Calculated properties

Ge5Si10C (P3m1, trigonal), biaxial ε∥ = +2%, (0001) plane; r2SCAN; cell length a: 3.879 angstrom; cell parameter along the c axis: 25.05 angstrom; density ρ: 3.337 g cm⁻³; mean distance to the closest neighbouring atom: 2.319 angstrom; shortest bond length from Si to its first coordination sphere: 1.926 angstrom; maximum first-shell Si–neighbour separation r_max: 2.424 angstrom
CsRhSe2 (R-3m); PBEsol; lowest zone-center optical phonon frequency (negative if imaginary): 62.32 cm^-1
C10H8Cl2F2N2Pt (P-1), at 1 GPa; rVV10; volume: 10.9 A^3/atom [experiment: C10H8Cl2F2N2Pt (P-1) at ambient pressure: volume 11.95 Å³/atom (150 K, diffraction)]
Tl2YBiS4 (P2/m, monoclinic), cell parameters taken from K2YBiS4; r2SCAN; bulk modulus B0: 50 GPa
ordered LiAl0.5Ga0.5SeTe (P1, triclinic); PBEsol; volume: 26.1 A^3/atom
Tl3Bi3Te5Se (Cm, monoclinic); r2SCAN; mean distance between the thallium site and the 6 closest atoms: 3.469 angstrom
NiAgIr6 (P4/mmm, tetragonal); r2SCAN-L; density of electronic states g(E) within roughly 0.2 eV on either side of the Fermi level: 1.244 states/eV per atom; spin polarization around the Fermi energy: -23.17 %; maximum site-projected spin moment: 0.905 Bohr magnetons
Be2CdSe3 (Cc, monoclinic); PET-OMAD-S+D3(BJ) (machine-learned potential); volume: 19.3 A^3/atom
CaBF5 (Pmn21, orthorhombic); rSCAN (remark: doubtful: it includes the strain energy of another functional's geometry); formation energy per atom: -3.55 eV atom⁻¹
MgC2 (P42/mnm), +0.75% biaxial strain in the (110) plane; mTASK (remark: doubtful); hole effective mass (harmonic mean over directions): 1.349 m0
ordered Si0.5Ge0.125Sn0.375 (P3m1, trigonal); GFN1-xTB (tight binding); volume: 26.1 A^3/atom
CuSbS (Pmn21, orthorhombic); r2SCAN; density ρ: 6.124 g cm⁻³; mean distance to the closest neighbouring atom: 2.433 angstrom; cell length a: 3.666 angstrom; unit-cell parameter b: 5.201 angstrom; cell parameter along the c axis: 6.183 angstrom; mean distance between the sulfur site and the 4 closest atoms: 2.432 angstrom